Computed values

* BC8, free-standing 2D crystal, near configuration: RPBE (remark: doubtful) electron work function 5.0 eV
* tetragonal TiRhCoAl (P4mm), (110) face, 6.4 Å thick: GGA-PBE electron work function 4.6 eV
* rhombohedral Mg2Sn2As3 (R3m), (11-20) face, 4.0 Å thick: GGA-PBE electron work function 4.7 eV
* CdSiS3 (P3m1), sheet, 2 layers: PBEsol+D3+SOC (remark: doubtful) electron work function 5.0 eV
* HgMgS2 (P4/mmm), (110) surface, 5.3 Å film: GGA-PBEsol electron work function 4.9 eV
* NaSn2 (Fmmm), (100) surface, 4.7 Å film: GGA-PBEsol electron work function 3.7 eV
* Co, (0001) film, about 8 Å thick: GGA-PBEsol electron work function 5.1 eV
* tetragonal LaCuSbO (P4/nmm), (100) face, 8.2 Å thick: r²SCAN electron work function 2.9 eV
* MoSeTe, Br_Te (site 1 of 2) in a sheet, Br doping level: 12.5%: LDA (remark: doubtful) electron work function 5.1 eV
* rock-salt ScSb (Fm-3m), (001) face, 11.8 Å thick: GGA-PBE electron work function 4.3 eV
* HfRu, (110)-oriented film, ~11 Å thick: r²SCAN electron work function 4.5 eV
* tetragonal PtNiSi2 (P4mm), (110) face, 9.2 Å thick: GGA-PBE electron work function 4.8 eV
* Hf2PtCu, (110)-oriented film, thickness ≈ 9 Å, Au substituted for the outermost Cu: GGA-PBEsol electron work function 4.2 eV
* MnCo (P-6m2), (11-20) surface, 6.1 Å film: GGA-PBE (remark: doubtful) electron work function 4.4 eV
* orthorhombic ZrPtSi2 (Pmn2_1), (100) face, 6.1 Å thick: GGA-PBEsol electron work function 4.3 eV
* orthorhombic Ti3CN2 (Cmmm), (010) face, 6.4 Å thick: r²SCAN electron work function 3.3 eV
* Fe3Si (Fm-3m), (110) surface, 5.9 Å film: GGA-PBEsol electron work function 4.9 eV
* tetragonal SrAl4 (I4/mmm), (100) face, 4.5 Å thick: GGA-PBE electron work function 3.7 eV; vs experiment: SrAl4 (body-centred tetragonal, I4/mmm): work function = 3.05 eV (film, (001) face, UPS secondary electron cutoff)
* orthorhombic ordered Hf0.25Zr0.5Ti0.25O2 (Cmmm), (010) face, 3.4 Å thick: r²SCAN electron work function 5.7 eV
* Co2Ni2Cu (R-3m), (10-11) surface, 8.5 Å film: GGA-PBEsol electron work function 4.7 eV
* monoclinic CoPtAl2 (P2_1), (001) face, 4.7 Å thick: GGA-PBEsol electron work function 4.5 eV
* hcp Tc (P6_3/mmc), (10-10) face, 9.4 Å thick: r²SCAN electron work function 4.5 eV; vs experiment: Tc (P63/mmc): work function = 4.58 eV (polycrystal)
* trigonal RhAsI (P3m1), free-standing 2D crystal, layer number N = 1: GGA-PBEsol (remark: doubtful) electron work function 4.6 eV
* fcc Ir (Fm-3m), (110) surface, 16.3 Å film: GGA-PBEsol electron work function 5.1 eV; vs experiment: work function = 5.42 eV (single crystal, (110) face, recommended value from a review of measurements)